Calculated properties

## TiMoP (Pmn21), -1.2% biaxial strain in the (001) plane
DFT (PBEsol) results
maximum first-shell Ti–neighbour separation r_max: 2.727 Å
strain component in the direction normal to (001): 0.930 %

## GaAl2B3N6 (Cm)
PBE+D3(BJ) results
remark: doubtful
harmonic average of the effective mass of holes over crystal directions: 0.809 m0

## AlBN2 (Cm), +0.5% biaxial strain in the (001) plane
DFT (PBE) results
total energy per atom referenced to zero strain: 0.643 meV/atom
average in-plane stress (σ_xx + σ_yy)/2 (tensile > 0): 2.538 GPa

## β-TeO3, at 5 GPa
PBE+D3(BJ) results
cell volume per atom: 12 Å3/atom
experimental value: TeO3 (R-3c) at ambient pressure: volume 11.27 Å³/atom (diffraction)

## PdPt2 (Immm)
DFT (PBE) results
density of states within about 0.2 eV of the Fermi energy: 1.830 states/eV per atom
Fermi velocity averaged over the Fermi surface: 3.257 10⁵ m/s

## ordered In0.5Ga0.5S0.5Se0.5 (P-6m2)
PBE+D3(BJ) results
electron effective mass: 0.13 m0

## Cu3TaAs2I2 (Cmm2), +1.5% biaxial strain in the (010) plane
hybrid DFT (HSE06) results
computed bandgap: 1.1 eV

## Ti3CN2 (P-3m1), +0.8% biaxial strain in the (0001) plane
GFN1-xTB (tight binding) results
cell volume per atom: 10 Å3/atom

## ordered Na0.5Li0.5LaSn2O6 (Pm)
DFT (PBEsol) results
cell volume per atom: 13 Å3/atom

## 1T-PtSe2 (P-3m1), at 2 GPa
DFT-LDA results
cell volume per atom: 19 Å3/atom
experimental value: PtSe2 (P-3m1) at ambient pressure: volume 20.18 Å³/atom (diffraction)

## Ti2NbN3 (I4/mmm), -1.2% biaxial strain in the (001) plane
optB88-vdW results
density of states within about 0.2 eV of the Fermi energy: 0.415 states/eV per atom

## MgGeO3 (C2/m), +1% biaxial strain in the (001) plane
revPBE+D3(BJ) results
computed lowest direct bandgap: 2.934 eV
experimental value: unstrained MgGeO3 (Pbca): optical gap 5.68 eV (polycrystal, 295 K, diffuse reflectance)

## TiWO5 (Pmc21)
rev-vdW-DF2 results
cell volume per atom: 15 Å3/atom

## PbTiO3 (Imma)
DFT-LDA results
remark: doubtful: it includes the strain energy of another functional's geometry
heat of formation: -2.6 eV atom⁻¹
experimental value: PbTiO3 (macedonite, P4mm): formation enthalpy -1198.7 kJ/mol (298.15 K)

## TiCrAlC (P3m1), P3m1 order with 33% unlike pairs
DFT-LDA results
density of states within about 0.4 eV of the Fermi energy: 0.615 states/eV per atom

## PdNi3Si4 (Pm)
MACE-MPA-0 (machine-learned potential) results
cell volume per atom: 13 Å3/atom

## LuMnO3 (P63cm)
DFT (r2SCAN) results
maximum local spin moment: 3.680 μ_B
experimental value: ordered moment 3.3 μB (for Mn, 10 K, neutron powder diffraction)

## coloradoite (HgTe)
PET-MAD-S 1.6 (machine-learned potential) results
cell volume per atom: 36 Å3/atom
experimental value: volume 33.85 Å³/atom (diffraction)

## zinc-blende ScN (F-43m)
DFT (PBE) results
computed lowest direct bandgap: 2.429 eV
experimental value: ScN (rock-salt, Fm-3m): smallest direct gap 2.1 eV

## Ti4PdPt3Si4 (P-43m)
DFT (PBEsol) results
electron effective mass: 0.51 m0

## ilmenite-type LiTaO3 (R-3)
DFT (r2SCAN) results
remark: without LO-TO splitting
highest Γ-point phonon frequency: 793 cm^-1

## Mg2Ir5NiB2 (P4/mbm)
DFT (PBE) results
maximum local spin moment: 0.350 μ_B

## ordered Sn0.25Si0.75C (Amm2), +1.6% uniaxial strain along [100]
DFT (PBEsol) results
lowest q = 0 optical phonon frequency ν_opt (minus sign if imaginary): 153.8 cm^-1

## MgCuO2 (Ama2)
MACE-MPA-0 (machine-learned potential) results
Hill-averaged shear modulus G_H: 20.96 GPa
VRH-averaged elastic modulus E: 59.10 GPa

## Sr4Ni6MoO16 (Fmm2)
DFT (r2SCAN) results
magnetization M: 0.0 μB per atom

## Ge2Bi2S5, 2D sheet
DFT-LDA results
ionization potential: 5.8 eV

## TlInS2-III (P63/mmc), -1% biaxial strain in the (11-20) plane
DFT (PBEsol) results
lowest q = 0 optical phonon frequency ν_opt (minus sign if imaginary): 35.99 cm^-1

## InGaPSb (R3m), -1% biaxial strain in the (0001) plane
r2SCAN+D3(BJ)-ATM results
cell volume per atom: 27 Å3/atom

## RbOH (Cmcm), +2% biaxial strain in the (001) plane
PET-OMat-S+D3(BJ) (machine-learned potential) results
cell volume per atom: 17 Å3/atom

## fluorite TiO2 (Fm-3m)
PBEsol0 results
computed bandgap: 3.1 eV
experimental value: TiO2 (phase not stated): band gap 3.03 eV (300 K)

## CoNiSi2 (P21)
DFT (r2SCAN) results
density of states within about 0.2 eV of the Fermi energy: 0.399 states/eV per atom

## ordered Ge0.5Sn0.5O2 (P21/c), +1.6% biaxial strain in the (001) plane
PET-MAD-S 1.6 (machine-learned potential) results
lowest q = 0 optical phonon frequency ν_opt (minus sign if imaginary): 138.8 cm^-1